| Compound | Symmetry | Case | Method | Remark | Result | observed |
|---|---|---|---|---|---|---|
| Be₄KO₇Sb | P6₃mc | compare: mixture | DFT (PBEsol) | - | volume V from the PBE functional revised for solids (PBEsol) 8.96 Å^3/atom; PBEsol formation energy -2.389 eV atom⁻¹ | - |
| Cs4SnTe2Se | Cm | - | r2SCAN+rVV10 | - | cell volume per atom 49.0 Å^3/atom | - |
| Mn₂O₅Sr₂ | Pbam | - | DFT (r2SCAN) | - | cell volume per atom 12.5 Å^3/atom | volume 12.58 Å³/atom (diffraction) |
| LuMgNi₄Sn₂ | R-3m | - | DFT (r2SCAN) | - | cell volume per atom 15.2 Å^3/atom | - |
| CsF₅Ti | Fmm2 | - | DFT (PBE) | - | mass per unit volume 1.82 g/cc; energy above the convex hull of competing phases 6 meV per atom; E_coh 4.99 eV atom⁻¹ | - |
| I₆LaNa₃ | C2 | - | r2SCAN+rVV10 | - | magnetization M 0.00 μB/atom | - |
| CoH₇Mg₂ | Fm-3m | - | DFT (PBE) | - | magnetization M 0.00 μB/atom | - |
| AgCl₆K₂Mn | I4/m | - | r2SCAN+U | - | maximum local magnetic moment 4.18 μ_B; magnetization 0.19 T; magnitude of the spin polarisation P at the Fermi energy 100 %; magnetic energy difference ΔE = E_other − E_FM (lowest-energy other order) 55 meV per magnetic atom | - |
| CuS | P4/nmm | - | r2SCAN+rVV10 | - | cell volume per atom 17.0 Å^3/atom | CuS (P63/mmc): volume 16.82 Å³/atom (55 K, diffraction) |
| CuFeNa₃O₄ | C222₁ | transition: Curie | r2SCAN linear response, mean field | - | T_C^MFA (linear response) 467 K | - |
| Mo₂NaO₄ | Pnma | - | r2SCAN+rVV10 | - | mass per unit volume 6.42 g/cc; energy above the convex hull of competing phases 52 meV per atom; E_coh 5.54 eV atom⁻¹; D(E_F) 0.07 per eV per atom | - |
| NaO₄Re | F-43m | - | DFT (r2SCAN) | - | cell volume per atom 32.6 Å^3/atom | - |
| FeGd₂MnO₆ | P2₁/c | - | r2SCAN+U+rVV10 | - | cell volume per atom 11.4 Å^3/atom | - |
| MgO₄Tl₂ | P4₁22 | - | DFT (r2SCAN) | - | ion-clamped dielectric constant (r²SCAN) 6.39 | - |
| NiO₄PTl | Pna2₁ | - | a study of an altermagnet's splitting in HSE06 (with r2SCAN+U's k-mesh correction) | from a coarse k-mesh | average altermagnetic spin splitting (HSE06) 0.010 eV | - |
| gamma-BrCu | F-43m | - | DFT (r2SCAN) | - | cell volume per atom 22.6 Å^3/atom | volume 23.09 Å³/atom (diffraction) |
| LiRh2P2 | I4/mmm | - | DFT (r2SCAN) | - | cell volume per atom 14.6 Å^3/atom | - |
| FeMnO₆Sc₂ | Pc | - | DFT (r2SCAN) | - | maximum local magnetic moment 3.77 μ_B; magnetization 0.00 T; magnetic energy difference ΔE = E_other − E_FM (lowest-energy other order) -116.1 meV per magnetic atom | - |
| Na4Fe3F12 | P1 | - | r2SCAN+U | - | magnetization M 0.32 μB/atom | - |
| Ir₃LaZn₄ | P4/mmm | - | DFT (PBE) | - | magnetization M 0.00 μB/atom | - |
| Cs2YbCl4 | I4/mmm | - | r2SCAN+rVV10 | - | mass per unit volume 3.97 g/cc; energy above the convex hull of competing phases 6 meV per atom; E_coh 3.82 eV atom⁻¹ | - |
| BeO₃Pb₂ | R32 | - | hybrid DFT (HSE06) | - | calculated VBM–CBM gap 3.55 eV | - |
| AsNiSc | R3m | non-spin-polarized | DFT (r2SCAN) | - | E_f -1.06 eV atom⁻¹ | - |
| AsBCs₃P | Cc | - | hybrid DFT (HSE06) | - | calculated VBM–CBM gap 2.26 eV | - |
| Be6B2O9 | C2 | - | DFT (r2SCAN) | - | mass per unit volume 3.13 g/cc; E_coh 6.38 eV atom⁻¹ | - |
| Sc2Mg3Ni2 | Cmmm | - | DFT (r2SCAN) | - | mass per unit volume 3.47 g/cc; energy above the convex hull of competing phases -8 meV per atom; E_coh 3.49 eV atom⁻¹; D(E_F) 0.49 per eV per atom | - |
| AsCrSr | P6₃/mmc | - | DFT (r2SCAN) | - | E_f -0.69 eV atom⁻¹ | - |
| Br₃CsNb | P6₃/mmc | u: 3.7, double counting: following, kelvin: 600 | PBEsol+DMFT at 600 K with U = 3.7 eV | - | magnetic-ion character at the poorer band edge in DMFT, set to 0 if gapless or if a wide band determines the gap 0.0 % | - |
| CoGeLi₂O₄ | Pmn2₁ | - | r2SCAN+U | - | maximum local magnetic moment 2.51 μ_B; magnetization 0.00 T; magnetic energy difference ΔE = E_other − E_FM (lowest-energy other order) -4 meV per magnetic atom | - |
| V8W5Os7 | P4/mmm | - | DFT (r2SCAN) | - | magnetization M 0.00 μB/atom | - |
| CuPS | Imm2 | - | HSEsol | - | cell volume per atom 16.9 Å^3/atom | - |
| LaSnZn | P6₃mc | - | DFT (r2SCAN) | - | mass per unit volume 6.77 g/cc; energy above the convex hull of competing phases 45 meV per atom; E_coh 3.61 eV atom⁻¹; D(E_F) 0.66 per eV per atom | - |